First-principles data

cubic VO was studied in HSE06, where its theoretical band gap Eg equals 3.2 eV.
Within r2SCAN+rVV10, alpha-FeP4 [P21/c] is found to have a theoretical band gap Eg of 1.2 eV. Measurements on FeP4 (P21/c) find a band gap of 0.32 eV (monoclinic, 300 K, thermal gap, twice the resistivity activation energy, resistivity vs temperature).
C15 V₂Hf was studied in MS2 (remark: in its own antiferromagnetic order), where its net magnetization equals 0.0 μB per atom.
Bi2Mo3O12 [P21/c] was studied in PBE+U, where its cell volume per atom equals 15 Å³ per atom. In experiments on Bi2Mo3O12 (P21/c), the volume is 13.99 Å³/atom (diffraction).
Within BLYP, Cs2Hg3I8 [Cm] (remark: it relaxed far from the starting structure) is found to have a lattice parameter a of 8.070 Å, a cell length b of 23.932 Å, a lattice constant c of 9.128 Å and a β of 111.01 °.
Within B3LYP, orthorhombic BaBr₂ [Pnma, no. 62] is found to have an E_f of -2.5 eV/atom. In experiments on it, the formation enthalpy is -757.3 kJ/mol (298 K).
Within vdW-DF-cx, BaV2O6·H2O [P212121] is found to have an E_f of -2.3 eV/atom.
Within RPBE, hexagonal MnLuO₃ [P6₃cm, no. 185] is found to have a net magnetization of 0.3 μB per atom.
Within BLYP, Nb₂CAs MAX phase is found to have an E_f of -0.5 eV/atom.
Within PBE, Ba2GdInSe5 [Cmc21] is found to have a lattice parameter a of 4.321 Å, a cell length b of 19.174 Å and a lattice constant c of 13.458 Å. As measured, it has a = 4.269, b = 18.79, c = 13.269 Å (153 K, diffraction, on the paper's own axes).
Within r2SCAN+D3, hexagonal close-packed Tc is found to have a cell volume per atom of 14 Å³ per atom. When it is measured, the volume is 14.30 Å³/atom (diffraction).
Within r2SCAN, corrected for spin-orbit coupling, cubic BiPdLa [F4̄3m, no. 216] is found to have a theoretical band gap Eg of 0.2 eV. In the lab, it shows a band gap of 0.05 eV (polycrystal, Arrhenius slope of high-temperature resistivity).